Benchmark for Ce2PdIn8 (P4/mmm)

Lattice constant c: calculated: DFT (PBEsol) 12.02 Å | expt.: 12.2 Å (tetragonal Ho2CoGa8-type, X-ray powder diffraction); 12.21 Å (powder X-ray diffraction); 12.203 Å (tetragonal Ho2CoGa8 type, single crystal, single-crystal X-ray diffraction)
Band gap: calculated: PBEsol+SOC 0.00 eV; r2SCAN meta-GGA 0.00 eV; DFT (PBEsol) 0.00 eV; mTASK 0.00 eV; DFT (PBE) 0.00 eV; vdW-DF2 0.00 eV | expt.: 0 eV (a metal, no gap)
Lattice constant a: calculated: DFT (PBEsol) 4.653 Å | expt.: 4.695 Å (powder X-ray diffraction); 4.688 Å (tetragonal Ho2CoGa8 type, single crystal, single-crystal X-ray diffraction)